Simulation summary

Compound & Space group & Case & Functional & Calculated band gap [eV] & observed \\
\hline
ceria (CeO$_{2}$) & Fm$\bar{3}$m & uniaxially strained by -0.75% along [001] & revTPSS & 1.99 & unstrained CeO2 (fluorite, Fm-3m): band gap 3.23 eV (diffuse reflectance) \\
Sc$_{2}$AgGa$_{3}$ & Pmm2 & at 8 GPa & HSE06 & 0.00 & - \\
KNaLi$_{2}$Se$_{2}$ & P4mm & - & HSE06 & 3.14 & - \\
LiCd$_{2}$GaO$_{4}$ & I$\bar{4}$2m & - & HSE06 & 2.47 & - \\
TeS$_{2}$ & C2 & +3.6% biaxial (100) strain at constant perpendicular cell length & r2SCAN+D3(BJ) & 1.15 & - \\
BaMgSnSe4 & P4/nbm & on the lattice of BaMgTiSe4 & LDA & 1.53 & - \\
YScGa$_{2}$O$_{4}$Se$_{2}$ & I4mm & - & evGW@r2SCAN & 3.15 & - \\
IrPt$_{3}$Rh$_{4}$ & R$\bar{3}$m & - & HSE03 & 0.00 & - \\